rhombohedral InGa3Sb2As2 (space group R3m), at 8 GPa | r2SCAN | density: 6.090 g/cm³ | mean distance to the nearest neighbour: 2.457 Å | mean distance from the Sb site to its 4 nearest neighbours: 2.560 Å
monoclinic Y6As5S (space group C2/m) | SevenNet-0 (machine-learned potential) | volume: 24 Å³ per atom
orthorhombic Zr4Ga3Al (space group Pmm2) | PBEsol (remark: without LO-TO splitting) | highest zone-center phonon frequency: 364 cm⁻¹
CuNbO3 (space group P21/c), +1% biaxial strain in the (001) plane | HSE12s | computed smallest direct gap: 2.229 eV | median energy of the optical transitions: 6.288 eV [experiment: unstrained CuNbO3 (C2/m): smallest direct gap = 2.09 eV (powder, diffuse reflectance)]
tetragonal CsRb2ReO4 (space group P-421m) | vdW-DF2 | computed band gap: 2.0 eV
trigonal HgSbAs (space group P3m1) | RPA@r²SCAN (remark: doubtful: it includes the strain energy of another functional's geometry) | formation energy: 0.1 eV per atom
tetragonal Ba4Zr3TiO12 (space group P4/mmm) | PBEsol (remark: doubtful) | hole mass (harmonic mean over directions): 1.392 m_e
HgZn5Se2Te4 (space group P3m1) | PBEsol0 | computed smallest direct gap: 1.340 eV
trigonal Co3CuInBi (space group P3m1) | PBEsol+DMFT | largest lasting moment of a d shell in the paramagnet: 0.424 μB | largest instantaneous moment of a d shell: 1.415 μB | mass enhancement of the quasiparticles: 1.764
tetragonal Au2ScAsSe4 (space group I-4) | PET-OMat-S (machine-learned potential) | lowest optical phonon at the zone centre (negative if imaginary): -29.64 cm⁻¹
trigonal CeAg3Sb2 (space group P-3m1) | PBEsol | net magnetic moment: 0.2 μB per atom
filled skutterudite LaOs4As12, at 6 GPa | PET-OMAD-S (machine-learned potential) | volume: 18 Å³ per atom
tetragonal CrPt5 (space group P4/mmm), -1% biaxial strain parallel to (001) | vdW-DF2 (remark: doubtful) | volume: 16 Å³ per atom
tetragonal Mg4LaGe3 (space group P4/mmm) | HSE06 | bulk modulus: 60 GPa
tetragonal La2Ir3RhGe4 (space group P-4m2) | LDA (remark: doubtful: the k-mesh, or the interpolation on it, may be too coarse) | density of states within about 0.2 eV of the Fermi level: 0.569 states/eV per atom
VPt2S6 (space group P-3m1), at 8 GPa | rev-vdW-DF2 | lattice constant a: 3.456 Å | lattice constant c: 14.01 Å | density: 7.258 g/cm³ | mean distance to the nearest neighbour: 2.368 Å | shortest distance from Pt to its first shell of neighbours: 2.357 Å | longest distance from Pt to its first shell of neighbours: 2.365 Å
As (space group R-3m) | MN12-SX | computed band gap: 2.0 eV [experiment: As (amorphous): band gap = 1.18 eV (300 K)]
tetragonal Ba2FeMoO6 (barium ferromolybdate) (space group P4/mmm) | PBEsol | density of states within about 0.2 eV of the Fermi level: 0.310 states/eV per atom | spin polarisation near the Fermi level: -37.85 % | largest spin moment on one atom: 3.445 μB [experiment: Ba2FeMoO6 (Fm-3m): ordered moment = 4.1 μB (for Fe, give or take 0.1, at 10 K, by neutron diffraction, on a powder)]
orthorhombic Rh2NiCuAl4 (space group Amm2) | PBEsol | density of states within about 0.2 eV of the Fermi level: 0.381 states/eV per atom | shear modulus (Hill average): 78.54 GPa | Young's modulus (Hill average): 205.7 GPa | Poisson's ratio (Hill average): 0.310 | longitudinal speed of sound in a polycrystal: 6.344 km/s | transverse speed of sound in a polycrystal: 3.331 km/s
trigonal Ga2BNAs2 (space group P3m1) | r2SCAN | density: 5.502 g/cm³ | mean distance to the nearest neighbour: 2.025 Å | lattice constant a: 3.513 Å | lattice constant c: 17.74 Å
WTa2Se6 (space group P-6m2) | SevenNet-l3i5 (machine-learned potential) (remark: doubtful: it includes the strain energy of another functional's geometry) | formation energy: -0.7 eV per atom
orthorhombic Al3In2N5 (space group Immm) | HSE03 | computed smallest direct gap: 3.183 eV
tetragonal HfZrTi6Mn4 (space group I4/mmm) | HSE06 | computed band gap: 0.0 eV
rhombohedral Ag2RuBr6 (space group R-3) | HSE06 | largest spin moment on one atom: 1.567 μB
gurimite (barium orthovanadate), uniaxial strain ε = -1% along [1-100] | r2SCAN | lattice constant c: 21.39 Å | density: 5.176 g/cm³ | mean distance to the nearest neighbour: 1.932 Å | shortest distance from V to its first shell of neighbours: 1.704 Å | longest distance from V to its first shell of neighbours: 1.720 Å | mean transverse strain: 0.302 % [experiment: unstrained Ba3V2O8 (R-3m): a = 5.785, c = 21.317 Å (powder X-ray diffraction), density = 5.14 g/cm³]
tetragonal Ir2PtNi (space group P4/mmm) | MACE-MPA-0 (machine-learned potential) | elastic Debye temperature: 354.1 K
C6HF5O (space group Cc), -1% uniaxial strain along [100] | r²SCAN+D3(BJ) | volume: 11 Å³ per atom [experiment: unstrained C6HF5O (Cc): volume = 12.02 Å³/atom (292 K, diffraction)]
tetragonal AgAuCdSiSe4 (space group I-4) | optB88-vdW | lowest optical phonon at the zone centre (negative if imaginary): -30.25 cm⁻¹
Ir5Ag (space group P4/mmm), on the lattice of Ir5Cu | PET-OMAD-S (machine-learned potential) | bulk modulus: 389 GPa
RbK2P (space group P4/mmm), P4/mmm order with 33% unlike pairs | r²SCAN+SOC | computed band gap: 0.0 eV
triclinic Al3AuO6 (space group P-1), at 6 GPa | SCAN0 | computed smallest direct gap: 4.796 eV
Cs2InBiBr6 (space group Fm-3m), +1% biaxial strain in the (001) plane | PBEsol | hole mass (harmonic mean over directions): 0.048 m_e | energy relative to the unstrained cell: 1.020 meV/atom | mean in-plane stress, positive in tension: 0.440 GPa